We ran DFT (PBEsol) on tetragonal HfTiCN (space group P4/mmm) and found that its stiffness matrix element C13 is 109.3 GPa, its stiffness matrix element C33 is 662.9 GPa, its stiffness matrix element C44 is 187.0 GPa, its polycrystalline Poisson's ratio ν (Hill average) is 0.200, its vL (polycrystal) is 7.483 km/s and its transverse wave speed cT in a polycrystalline solid is 4.585 km/s. Experimentally, HfTiCN (alloy, Fm-3m) has a Poisson's ratio of 0.21 (sound velocity).
When a sheet of Sn3Se4S2 (-2% uniaxial strain in its plane, at right angles to a shortest lattice vector) is calculated with r2SCAN meta-GGA, the a-axis lattice constant is 6.578 angstrom, the b lattice parameter is 11.11 angstrom, the mean distance to the closest neighbouring atom is 2.626 angstrom, the vertical height h between the lowest and highest atoms is 3.201 angstrom, the shortest bond length from S to its first coordination sphere is 2.567 angstrom and the longest S bond length in the first coordination shell is 2.614 angstrom.
When beta-Si₃N₄ (space group P6₃/m) ([0001] axis strained uniaxially by +2%) is calculated with DFT (PBEsol), the average transverse strain is -0.379 %.
We ran DFT (PBEsol) on NaCl-type LuN (-0.8% isotropic strain within the (001) plane) and found that its mean atomic volume is 13 Å³ per atom. In the lab, unstrained LuN (Fm-3m) shows a volume of 13.53 Å³/atom (diffraction).
When In3P2As (space group P3m1) (+2% biaxial strain in the (0001) plane) is calculated with PBE+D3 (remark: doubtful: the gap is so narrow that the bands may be crossed or inverted), the calculated direct gap Eg,dir is 0.026 eV.
We ran DFT (PBEsol) on monoclinic SnGeC₂ (space group Cm) and found that its mean atomic volume is 14 Å³ per atom.
When hexagonal SnSe (space group P6₃/mmc) is calculated with rev-vdW-DF2, the mean atomic volume is 28 Å³ per atom. Measurements on SnSe (Fm-3m) find a volume of 27.27 Å³/atom (diffraction).
We ran DFT (PBEsol) on trigonal CuNa₂Cl₃ (space group P3̄m1) and found that its mean atomic volume is 19 Å³ per atom.